First-principles data

Ca3SnF2 [No. 63]; DFT-r2SCAN; lattice parameter a 8.975 Å; b 11.61 Å; lattice constant c 5.263 Å; D_calc 3.353 g/cm^3; average nearest-neighbor distance 2.456 Å; smallest first-neighbour distance of fluorine 2.276 Å
CaAg2GeS4 [I222], -0.75% uniaxial strain along [100]; DFT-HSE06; lattice parameter a 6.765 Å; b 7.135 Å; lattice constant c 7.432 Å; D_calc 4.228 g/cm^3; average nearest-neighbor distance 2.365 Å; smallest first-neighbour distance of calcium 2.874 Å
PbSi5 [C2/m], +2.4% biaxial strain in the (001) plane; DFT-r2SCAN; lattice parameter a 18.04 Å; b 4.093 Å; lattice constant c 7.936 Å; D_calc 4.052 g/cm^3; average nearest-neighbor distance 2.413 Å; smallest first-neighbour distance of lead 2.651 Å
rhombohedral Bi2Te3 [R-3m], at 4.5 GPa; r²SCAN+D3(BJ); lattice parameter a 4.281 Å; lattice constant c 29.79 Å; D_calc 8.439 g/cm^3; average nearest-neighbor distance 3.047 Å; smallest first-neighbour distance of tellurium 3.014 Å; longest Te bond length in the first coordination shell 3.178 Å [measured: Bi2Te3 (rhombohedral, R-3m) at ambient pressure: a = 4.384, c = 30.45 Å (X-ray powder diffraction); Bi2Te3 (tellurobismuthite, R-3m) at ambient pressure: density 7.642 g/cm³ (natural mineral, Dahlonega)]
SrIn4 [No. 139]; DFT-r2SCAN; lattice parameter a 4.914 Å; lattice constant c 12.10 Å; D_calc 6.215 g/cm^3; average nearest-neighbor distance 3.041 Å
Ba2Sr2Mg4Si3Ge [No. 107]; DFT-r2SCAN; lattice parameter a 6.506 Å; lattice constant c 15.47 Å; D_calc 3.571 g/cm^3; average nearest-neighbor distance 3.004 Å
Ga2Al2N3P [No. 35], +1% biaxial strain in the (001) plane; DFT-r2SCAN; lattice parameter a 6.678 Å; b 6.771 Å; lattice constant c 4.633 Å; D_calc 4.224 g/cm^3; average nearest-neighbor distance 2.000 Å; smallest first-neighbour distance of phosphorus 2.200 Å
NbRhPtZn [No. 22]; DFT-r2SCAN; lattice parameter a 5.628 Å; b 5.629 Å; lattice constant c 7.522 Å; D_calc 12.72 g/cm^3; average nearest-neighbor distance 2.738 Å; average distance from Nb to its 12 nearest neighbors 2.763 Å
K2H2S [No. 15]; DFT-r2SCAN; lattice parameter a 9.245 Å; b 5.220 Å; lattice constant c 9.110 Å; D_calc 1.817 g/cm^3; average nearest-neighbor distance 2.140 Å; lattice angle β of the conventional cell 111.0 deg
epsilon-Bi2O3; DFT-r2SCAN (remark: doubtful: two programs disagree under PBEsol); lattice parameter a 5.118 Å [measured: a = 4.955, b = 12.73, c = 5.585 Å (293 K, diffraction, on the paper's own axes)]
RuIr2 [No. 164]; DFT-PBEsol; lattice parameter a 2.694 Å; lattice constant c 6.604 Å; D_calc 19.43 g/cm^3; average nearest-neighbor distance 2.668 Å
SiSSe [Ima2], at 8 GPa; HSE06+D3; lattice parameter a 5.485 Å; b 8.302 Å; lattice constant c 5.339 Å; D_calc 3.801 g/cm^3; average nearest-neighbor distance 2.151 Å; smallest first-neighbour distance of sulfur 2.108 Å [measured: SiSSe (phase not stated) at ambient pressure: density 2.67 g/cm³ (orthorhombic, shock-synthesised, X-ray density)]
Cu2GaAlTe4 [I-4]; DFT-PBEsol; lattice parameter a 5.994 Å; lattice constant c 11.95 Å; D_calc 5.679 g/cm^3; average nearest-neighbor distance 2.569 Å
ordered Ga0.25Al0.75N [No. 38], -1% uniaxial strain along [100]; DFT-r2SCAN; lattice parameter a 3.082 Å; b 6.220 Å; lattice constant c 8.849 Å; D_calc 4.046 g/cm^3; average nearest-neighbor distance 1.891 Å; smallest first-neighbour distance of gallium 1.932 Å
BaNi3 [R-3m]; DFT-PBEsol; lattice parameter a 4.062 Å; lattice constant c 15.68 Å; D_calc 6.967 g/cm^3; average nearest-neighbor distance 2.477 Å
GeSi2 [I41/amd]; DFT-r2SCAN; lattice parameter a 3.895 Å; lattice constant c 16.52 Å; D_calc 3.415 g/cm^3; average nearest-neighbor distance 2.373 Å
Li3LaSb2 [No. 164]; DFT-HSE06; lattice parameter a 4.617 Å; lattice constant c 7.440 Å; D_calc 4.876 g/cm^3; average nearest-neighbor distance 2.869 Å
YRh3B2 [P6/mmm]; DFT-r2SCAN; lattice parameter a 5.385 Å; lattice constant c 3.126 Å; D_calc 8.868 g/cm^3; average nearest-neighbor distance 2.355 Å
PdPtAuCu2 [No. 8], at 10 GPa; DFT-r2SCAN; lattice parameter a 8.185 Å; b 3.877 Å; lattice constant c 5.717 Å; D_calc 15.30 g/cm^3; average nearest-neighbor distance 2.579 Å; smallest first-neighbour distance of platinum 2.576 Å
HfNb3CN2 [No. 44]; DFT-r2SCAN; lattice parameter a 4.446 Å; b 4.471 Å; lattice constant c 8.804 Å; D_calc 9.435 g/cm^3; average nearest-neighbor distance 2.161 Å
H2GaCl5 [No. 1]; r²SCAN+D3(BJ); lattice parameter a 5.143 Å; b 6.415 Å; lattice constant c 6.552 Å; D_calc 2.236 g/cm^3; average nearest-neighbor distance 1.696 Å
Ca3SbBrCl2 [No. 123]; DFT-r2SCAN; lattice parameter a 6.038 Å; lattice constant c 5.931 Å; D_calc 3.016 g/cm^3; average nearest-neighbor distance 2.973 Å
Pb2SeTe [P4/nmm], +1.6% biaxial strain in the (001) plane; DFT-HSE06; lattice parameter a 4.568 Å; lattice constant c 12.67 Å; D_calc 7.801 g/cm^3; average nearest-neighbor distance 3.102 Å; smallest first-neighbour distance of tellurium 3.232 Å; longest Te bond length in the first coordination shell 3.302 Å
CoSn2 [No. 140]; DFT-r2SCAN; lattice parameter a 6.306 Å; lattice constant c 5.436 Å; D_calc 9.107 g/cm^3; average nearest-neighbor distance 2.715 Å [measured: a = 6.365, c = 5.457 Å (diffraction)]